Simulation summary

LDA run on HfSSe [#8], 2D sheet, 1L (remark: doubtful) finished: CBM depth below vacuum = 5.35 eV
r2SCAN run on ordered Mg₀.₅Zn₀.₅O [#26], (010) face, 11.2 Å slab finished: computed lowest direct bandgap = 2.215 eV [observed: Mg0.5Zn0.5O (alloy, P63mc): band gap = 4.5 eV (film)]
r2SCAN run on ZrTaC2 [P4/mmm], (110) surface, 6.8 Å film (remark: doubtful: it includes the strain energy of another functional's geometry) finished: surface energy σ = 1.52 J/m^2
PBE run on Ga₃Co [#136], (100) face, 15.7 Å slab finished: average distance from each atom to its closest neighbor = 2.377 Å, distance between the top and bottom atomic planes of the slab = 14.65 Å, shortest interatomic distance d_min = 2.309 Å
r2SCAN run on CuAl [R-3m], (11-20) surface, 5.5 Å film (remark: doubtful) finished: N(E) within ~0.2 eV of E_F = 0.416 states/eV per atom
PBE run on FeNi, thin (110)-oriented layer, ~9 Å slab cut parallel to the {100} planes of the cubic parent structure (remark: doubtful) finished: spin polarization around the Fermi energy = -69.91 %
CHGNet 0.3.0 (machine-learned potential) run on CoNiZr2O6 [R3] finished: elastic constant C44 = 35.75 GPa, ω_max(Γ) of the simulation cell = 584.5 1/cm, VRH Poisson's ratio = 0.352, polycrystalline longitudinal elastic wave velocity v_l = 5.388 km/s, transverse sound velocity v_t of the polycrystalline aggregate = 2.573 km/s, Θ_D (elastic) = 377.1 K
r2SCAN run on rock-salt InN [Fm-3m] finished: volume = 12.7 Å³ per atom [observed: InN (P63mc): volume = 15.39 Å³/atom (diffraction)]
AM05 run on Mn3CuN [R-3m] (remark: not the ground state) finished: computed VBM–CBM gap = 0.00 eV
PET-MAD-S 1.6 (machine-learned potential) run on PdTiSi₂ [#31], (100) face, 7.8 Å slab finished: surface energy σ = 1.42 J/m^2
HSEsol run on AlSe [#12] finished: computed VBM–CBM gap = 1.89 eV
PBEsol run on ordered Ge₀.₂₅Sn₀.₆₂₅Si₀.₁₂₅ [#160] finished: volume = 29.7 Å³ per atom
RPBE run on Si finished: polycrystalline longitudinal elastic wave velocity v_l = 8.654 km/s, transverse sound velocity v_t of the polycrystalline aggregate = 5.264 km/s, Θ_D (elastic) = 628.8 K [observed: longitudinal speed of sound = 9.1 km/s, transverse speed of sound = 5.34 km/s, Debye temperature = 645 K (compiled low-temperature limit)]
PBE run on Sn₂GeSi₃N₈ [#6], neutral N vacancy (site 7 of 8), 28 atoms/cell finished: maximum displacement of a host atom from its unrelaxed position = 0.822 Å
PBEsol+U run on AlCuO₂ [#33], (100) face, 5.2 Å slab finished: CBM depth below vacuum = 3.80 eV
r2SCAN run on γ-TiAl [P4/mmm], (110) surface, 10.0 Å film (remark: doubtful: it includes the strain energy of another functional's geometry) finished: surface energy σ = 1.77 J/m^2
PBE run on WCoP [#62] finished: N(E) within ~0.4 eV of E_F = 0.638 states/eV per atom
PBEsol+D3(BJ) run on Ge3Si3N8 [Cc] (remark: doubtful: it includes the strain energy of another functional's geometry) finished: ΔH_f = -0.72 eV per atom
PBE run on SiS2, (110) film, about 10 Å thick, with Se for the outermost S finished: computed lowest direct bandgap = 2.167 eV
rev-vdW-DF2 run on Bi2Se [P-3m1] finished: unit-cell parameter a = 4.217 Å, c = 24.24 Å
LDA run on Al₂Ga₄In₆As₉N₃ [#156] finished: N(E) within ~0.4 eV of E_F = 0.108 states/eV per atom
LDA run on ordered SnS₁.₇₅Se₀.₂₅ [#156], As substituting for S (site 3 of 7), 1 of 21 replaced finished: computed energy of the lowest unoccupied state relative to the highest occupied state = 0.000 eV
PET-MAD-S 1.6 (machine-learned potential) run on Hf₂SSe₂Te [#156], neutral S antisite on the Te site, 24 atoms per supercell, pure elements as reference (remark: doubtful: it includes the strain energy of another functional's geometry) finished: formation energy E_f = -1.27 eV
rev-vdW-DF2 run on ordered SnS₁.₅Te₀.₅ [#156], neutral S vacancy (site 3 of 3), 24 atoms per supercell, pure elements as reference (remark: doubtful: it includes the strain energy of another functional's geometry) finished: formation energy E_f = 0.43 eV